Simulation summary

Compound; Symmetry; System; lab value; Method; Remark; Result
LiAcFeH6; P3m1; -1% uniaxial strain along [0001]; -; PBEsol; -; calculated bandgap 0.5 eV
tetragonal Au₂O₂Sr; I4₁/amd, No. 141; -; -; HSE06; -; ΔH_f -1.1 eV atom⁻¹
zinc-blende AlAs; F-43m; -1% biaxial strain in the (001) plane; unstrained AlAs (sphalerite, F-43m): electronic permittivity = 8.16 (extrapolated to high frequency), refractive index = 3.2 (at 540 nm); PBEsol; -; "lowest zone-center optical phonon frequency (negative if imaginary) 356.6 1/cm; mean high-frequency relative permittivity 9.499; n_∞ (orientational average) 3.082"
M-type lutetium tantalate; C2/c, No. 15; -1% biaxial strain in the (100) plane; -; PBEsol; -; CBM effective mass 1.49 m_e
hexagonal RuSi₃Zr₂; P6₃/mmc, No. 194; -; -; revTPSS; doubtful: it includes the strain energy of another functional's geometry; ΔH_f -0.9 eV atom⁻¹
Ag2Se; Pn-3m; -; Ag2Se (P212121): electron mass = 0.19 m_e (in equilibrium with silver); PBEsol; -; CBM effective mass 0.26 m_e
α-molybdenum trioxide; Pnma, No. 62; -; volume = 12.68 Å³/atom (293 K, diffraction); rev-vdW-DF2; -; V/N 13 Å³/atom
Y2ScInP4; I-4m2; -; -; GAM; -; near-Fermi-level density of states (DOS, window half-width ≈ 0.2 eV) 0.079 states/eV per atom
hexagonal FeTi₃; P6₃/mmc, No. 194; -; -; r²SCAN; doubtful: it includes the strain energy of another functional's geometry; ΔH_f 0.2 eV atom⁻¹
trigonal NbO₆Si₂; P3̄1m, No. 162; +0.75% uniaxial strain along [0001]; -; r²SCAN+rVV10; -; near-Fermi-level density of states (DOS, window half-width ≈ 0.2 eV) 0.642 states/eV per atom
orthorhombic copper indium telluride; Pmn2₁, No. 31; +1.5% biaxial strain in the (001) plane; unstrained CuInTe2 (I-42d): volume = 29.33 Å³/atom (diffraction); PBEsol; -; V/N 30 Å³/atom
NaAg3C4N4S4; P1; -; -; PBEsol; -; ΔH_f 0.1 eV atom⁻¹
tetragonal AlLaZn₃; I4mm, No. 107; -; -; WC; -; near-Fermi-level density of states (DOS, window half-width ≈ 0.2 eV) 0.443 states/eV per atom
Bi7SbSe12; Pm; -; -; rev-vdW-DF2; doubtful; direction-averaged hole mass m_h (harmonic mean) 1.416 m_e
Sr2TiBiO6; R-3; -; -; PBEsol; -; ΔH_f -2.5 eV atom⁻¹
rhombohedral C₄Cr₂TaZr; R3̄m, No. 166; -; -; PET-OMat-S (machine-learned potential); -; bulk modulus B 207 GPa
orthorhombic bismuth niobate; Cmc2₁, No. 36; +2% uniaxial strain along [100]; unstrained BiNbO4 (P-1): volume = 13.55 Å³/atom (diffraction); r²SCAN; -; V/N 14 Å³/atom
cubic Ag₄BaY; F4̄3m, No. 216; -; -; PBEsol; -; V/N 22 Å³/atom
monoclinic Mg₅S₂Te₄Zn; Cm, No. 8; -; -; PBEsol; -; direction-averaged hole mass m_h (harmonic mean) 0.414 m_e
rhombohedral C₅N₄; R3c, No. 161; -; -; rev-vdW-DF2; -; ΔH_f 0.7 eV atom⁻¹
monoclinic Ag₃C₆CsK₂; C2/m, No. 12; -; -; vdW-DF; doubtful: it includes the strain energy of another functional's geometry; ΔH_f 0.2 eV atom⁻¹
trigonal CuF₆RbSc; P312, No. 149; on the lattice of RbCuAlF6; -; rev-vdW-DF2; doubtful: the average over energy may be far from the value at the Fermi level itself, and can even change the other way; near-Fermi-level density of states (DOS, window half-width ≈ 0.2 eV) 0.612 states/eV per atom
tetragonal Ge₂Mn; I4/mmm, No. 139; -; -; HISS; -; net spin moment 1.3 μB/atom
BaCaZr2O6; Amm2; on the lattice of BaCaTi2O6; -; mBJ; -; calculated bandgap 4.7 eV